Calculated properties

- ZrSnSe2S2 (Cmm2), 2 + 2 superlattice: PET-OMat-S (machine-learned potential) formation energy -0.75 eV/atom
- CdHgZn2Se4 (P3m1), 1 + 1 superlattice: Stillinger-Weber (force field) bulk elastic modulus 60 GPa
- ZrHfSe2Te2 (Pm, monoclinic): PBE+D3(BJ) average distance between Se and its 3 nearest neighbours 2.666 Å
- TiZrSiGe (Pm, monoclinic), superlattice, 1/1 stacking: PBE average distance between Si and its 9 nearest neighbours 2.695 Å, average distance between Ge and its 9 nearest neighbours 2.703 Å
- PtAg (P4/mmm, tetragonal), superlattice, 1/1 stacking: PBE volume 16.6 A^3/atom
- Ni2Co2Si3Ge (P1, triclinic), superlattice, 2/2 stacking: GFN1-xTB (tight binding) polycrystalline shear modulus in the Voigt-Reuss-Hill approximation 51.27 GPa, E_VRH 135.2 GPa
- GaInSSe, ultrathin sheet, bilayer, parallel stacking, Se over Ga: PBE+D3(BJ) lattice parameter a 3.801 Å, average nearest-neighbour interatomic distance 2.513 Å, thickness between the outermost atoms 13.13 Å, distance between the centres of the two layers 8.086 Å
- Pb2ZrRuO6 (R3m): MACE-MPA-0 (machine-learned potential) volume 13.9 A^3/atom
- AlGaIn2As2P2 (Cm, monoclinic), superlattice, 2/2 stacking: PET-OMat-S (machine-learned potential) volume 25.0 A^3/atom
- face-centered cubic Li: r2SCAN volume 21.0 A^3/atom [measured: volume 21.35 Å³/atom (diffraction)]
- Ti4AlInN2 (P-6m2), 1 + 1 superlattice: r2SCAN volume 13.7 A^3/atom
- Nb2KRbO6 (P4mm, tetragonal), superlattice, 1/1 stacking: SCAN (remark: doubtful) reciprocal of the direction-averaged inverse hole effective mass 1.626 m_0